Computed values

HSE06 run on Cd4Se3Te (Amm2), S substituting for Te, 1 in 4 finished: calculated largest E_g near the Fermi energy = 1.262 eV, calculated electronic gap between occupied and empty levels = 1.262 eV
HSE06 run on PtSn3S3Se5 (P3m1), Sb at the Sn position (site 2 of 3), 1 in 9 finished: calculated largest E_g near the Fermi energy = 0.466 eV, calculated electronic gap between occupied and empty levels = 0.000 eV
r2SCAN+D4 run on aluminum orthophosphate (Cmcm), neutral P vacancy, 48-atom cell finished: calculated largest E_g near the Fermi energy = 3.851 eV, calculated electronic gap between occupied and empty levels = 1.279 eV; vs experimental value: undoped AlPO4 (phase not stated): optical gap = 8.1 eV
HSE06 run on SnN2 (Pa-3) finished: calculated largest E_g near the Fermi energy = 2.398 eV, calculated electronic gap between occupied and empty levels = 2.398 eV
PBEsol run on SiSb4Te7 (P-3m1), Ge substituting for Sb (site 1 of 2), 1 in 12 finished: calculated largest E_g near the Fermi energy = 0.200 eV, calculated electronic gap between occupied and empty levels = 0.000 eV
HSE06 run on HfSn2SiO8 (I-4m2), Ga substituting for Si, 1 in 4 finished: calculated largest E_g near the Fermi energy = 3.684 eV, calculated electronic gap between occupied and empty levels = 0.176 eV, net magnetic moment of the simulation cell (spin only) = 1 Bohr magnetons, max. atomic spin moment m_s = 0.185 Bohr magnetons
rVV10 run on NbAlSrO5 (C2/c), neutral interstitial Sr, 32-atom cell finished: calculated largest E_g near the Fermi energy = 2.993 eV, calculated electronic gap between occupied and empty levels = 0.512 eV
sX-LDA run on MgSiO3 post-perovskite (Cmcm), Pt substituting for Si, 16.7% Pt finished: calculated largest E_g near the Fermi energy = 4.304 eV, calculated electronic gap between occupied and empty levels = 4.304 eV; vs experimental value: undoped MgSiO3 (enstatite, Pbca): band gap = 8.8 eV (300 K, normal-incidence specular reflectance)
HSE06+D3(BJ) run on β-gallium monotelluride finished: calculated largest E_g near the Fermi energy = 0.592 eV, calculated electronic gap between occupied and empty levels = 0.592 eV; vs experimental value: GaTe (P63/mmc): smallest direct gap = 1.45 eV (film, optical transmission)
DD-RSH-CAM run on Sr3InCrO6 (R-3c) (remark: not the ground state) finished: calculated largest E_g near the Fermi energy = 5.402 eV, calculated electronic gap between occupied and empty levels = 5.402 eV, max. atomic spin moment m_s = 2.677 Bohr magnetons
LAK run on Al3In5P5As3 (P3m1) finished: calculated largest E_g near the Fermi energy = 1.483 eV, calculated electronic gap between occupied and empty levels = 1.483 eV
HSE06 run on CaH12O6Cl2 (P321) finished: calculated largest E_g near the Fermi energy = 6.367 eV, calculated electronic gap between occupied and empty levels = 6.367 eV
TASK run on Pb8STe7 (P-1), In at the Pb position (site 2 of 4), 1 in 16 finished: calculated largest E_g near the Fermi energy = 0.654 eV, calculated electronic gap between occupied and empty levels = 0.000 eV
LDA run on Ga6InP2As5 (Cm), neutral Ga vacancy (site 6 of 6), 42-atom cell finished: calculated largest E_g near the Fermi energy = 0.417 eV, calculated electronic gap between occupied and empty levels = 0.000 eV
HSE06 run on PdSiS3 (C2/m), Au at the Pd position, 1 in 6 finished: calculated largest E_g near the Fermi energy = 1.015 eV, calculated electronic gap between occupied and empty levels = 0.821 eV, net magnetic moment of the simulation cell (spin only) = 1 Bohr magnetons, max. atomic spin moment m_s = 0.341 Bohr magnetons
LDA run on trirutile WNbLiO6, neutral W on the Li site, 36-atom cell finished: calculated largest E_g near the Fermi energy = 1.353 eV, calculated electronic gap between occupied and empty levels = 0.000 eV
HLE17 run on Al3In2N5 (I-4m2), C at the N position (site 3 of 3), 1 in 25 finished: calculated largest E_g near the Fermi energy = 1.218 eV, calculated electronic gap between occupied and empty levels = 1.218 eV
HSE06 run on ZnGePAs (I2_12_12_1), Si at the Ge position, 1 in 8 finished: calculated largest E_g near the Fermi energy = 1.691 eV, calculated electronic gap between occupied and empty levels = 1.691 eV
HSE06 run on AlInS3, 2D slab finished: calculated largest E_g near the Fermi energy = 3.264 eV, calculated electronic gap between occupied and empty levels = 3.264 eV
PBEsol run on AlGa7As8 (Cmm2), Si at the As position (site 1 of 4), 1 in 16 finished: calculated largest E_g near the Fermi energy = 0.619 eV, calculated electronic gap between occupied and empty levels = 0.000 eV
r2SCAN run on CaH2PbO2Br2 (Cm), Te at the Br position (site 2 of 2), 1 in 8 finished: calculated largest E_g near the Fermi energy = 2.217 eV, calculated electronic gap between occupied and empty levels = 0.000 eV
mTASK run on AlScN2 (P2/m), neutral Al vacancy (site 1 of 2), 48-atom cell finished: calculated largest E_g near the Fermi energy = 2.005 eV, calculated electronic gap between occupied and empty levels = 0.000 eV
HSE06 run on K2NiF4-type dibarium stannate, C at the O position (next to 1 Sn), 1 in 20 finished: calculated largest E_g near the Fermi energy = 2.540 eV, calculated electronic gap between occupied and empty levels = 2.540 eV, net magnetic moment of the simulation cell (spin only) = 2 Bohr magnetons, max. atomic spin moment m_s = 1.194 Bohr magnetons
DSH run on MgCN2 (R-3m), Sn substituting for Mg, 1 in 8 finished: calculated largest E_g near the Fermi energy = 4.123 eV, calculated electronic gap between occupied and empty levels = 4.123 eV
LDA run on zeta-niobia, vanadium at the Nb position, 12.5% V finished: calculated largest E_g near the Fermi energy = 2.333 eV, calculated electronic gap between occupied and empty levels = 2.333 eV; vs experimental value: Nb2O5 (phase not stated): band gap = 3.4 eV (n-type)
HSE06 run on TiHf2SiO8 (I-4m2), Al at the Si position, 1 in 4 finished: calculated largest E_g near the Fermi energy = 4.790 eV, calculated electronic gap between occupied and empty levels = 0.559 eV, net magnetic moment of the simulation cell (spin only) = 1 Bohr magnetons, max. atomic spin moment m_s = 0.189 Bohr magnetons
r2SCAN run on InGaAl3P5 (Cm) finished: calculated largest E_g near the Fermi energy = 1.452 eV, calculated electronic gap between occupied and empty levels = 1.452 eV
r2SCAN run on Au2K3CsSb2 (Pm), neutral Cs vacancy, 32-atom cell finished: calculated largest E_g near the Fermi energy = 0.980 eV, calculated electronic gap between occupied and empty levels = 0.000 eV
HSE12s run on Tl2SeI4 (I4/mmm), neutral I vacancy, 28-atom cell finished: calculated largest E_g near the Fermi energy = 1.548 eV, calculated electronic gap between occupied and empty levels = 1.548 eV, net magnetic moment of the simulation cell (spin only) = 1 Bohr magnetons, max. atomic spin moment m_s = 0.427 Bohr magnetons
HSE12s run on wurtzite cadmium(II) selenide finished: calculated largest E_g near the Fermi energy = 1.673 eV, calculated electronic gap between occupied and empty levels = 1.673 eV; vs experimental value: band gap = 1.74 eV (hexagonal)
HISS run on β-ZnP2 (P21/c), Be substituting for Zn (site 1 of 2), 1 in 8 finished: calculated largest E_g near the Fermi energy = 1.834 eV, calculated electronic gap between occupied and empty levels = 1.834 eV; vs experimental value: undoped ZnP2 (black modification (type 2), P21/c): band gap = 1.6 eV (single crystal, 2 K, from D exciton series, E perpendicular to c)
HSE03 run on CrK2OF5 (C2/c), neutral O vacancy, 36-atom cell (remark: doubtful) finished: calculated largest E_g near the Fermi energy = 2.084 eV